Calculated properties

Formula & Space group & Method & Result & experiment \\
\hline
Ni1 Te1 Zn1 & R3m & r2SCAN+rVV10 & electrons per atom (filled shells, Zn 3d) 10; band centre from the Fermi level (filled shells, Zn 3d) -7.31 eV; electrons per atom (filled shells, Ni 3d) 9.0; band centre from the Fermi level (filled shells, Ni 3d) -1.83 eV; electrons per atom (filled shells, Te 5s) 1.9; band centre from the Fermi level (filled shells, Te 5s) -11.45 eV & - \\
C14H24F4N4Ti & P-1 & r2SCAN+rVV10 & bulk over shear modulus 2.41; longitudinal sound speed 3.83 km/s; transverse sound speed 1.98 km/s; mean sound speed 2.22 km/s; Debye temperature 326 K; minimum lattice thermal conductivity 1.1 W/(m K) & - \\
N6 Nb1 Sc5 & C2/m & r2SCAN & unscreened plasma energy of free electrons 4.90 eV; least unscreened plasma energy over polarisations 4.79 eV; lowest plasmon 1.84 eV; width of clear window above plasmon 0.00 eV; sunlight absorbed by an opaque piece 51 %; daylight through a 10 nm film 80 % & - \\
Mg3Pt3CuZn2 & P-62m & r2SCAN & states at Fermi level with spin-orbit coupling 0.27 per eV per atom; cohesive energy with spin-orbit coupling 3.61 eV/atom & - \\
Hf2 Sc1 Sn2 & P4/mbm & r2SCAN & net magnetic moment 0.13 μB/atom & - \\
Ba1 Pt2 Sn2 & P2$_1$/m & r2SCAN & nearest neighbours (Pt–Sn) 2.71 Å; nearest neighbours (Ba–Pt) 3.20 Å & - \\
In1 O6 Te1 Y1 & P312 & HSE06 & calculated least direct gap 4.83 eV; calculated band gap with spin-orbit coupling 4.63 eV; calculated least direct gap with spin-orbit coupling 4.83 eV & - \\
CeCuGe & P63/mmc & r2SCAN & site moments (Ce) 0.97 μB & ordered moment 1.11 μB (for Ce, 1.5 K, neutron powder diffraction) \\
Sr2Pd6GaAs & R-3m & r2SCAN & mean Bader charge (Sr) 1.46 e; mean Bader charge (Pd) -0.53 e; mean Bader charge (Ga) 0.45 e; mean Bader charge (As) -0.18 e & - \\
Br18 Cs1 Er1 Ta6 & P$\bar{3}$1c & r2SCAN+rVV10 & quadrupole coupling size (Ta) 375 MHz; highest NQR line (Ta) 79.9 MHz & - \\
C$_{22}$H$_{24}$Eu$_2$O$_{16}$ & P$\bar{1}$ & r2SCAN+rVV10 & gap slope with pressure 57.6 meV/GPa; calculated gap slope with log volume -1.59 eV; calculated least direct gap slope with log volume -1.90 eV; log moment slope with log volume 0.11; hydrostatic bulk modulus 27.6 GPa & - \\
SrY2S4 & Pnma & r2SCAN shifted to the HSE06 gap & refractive index at 589 nm (along a) 2.40; refractive index at 589 nm (along b) 2.46; refractive index at 589 nm (along c) 2.45 & - \\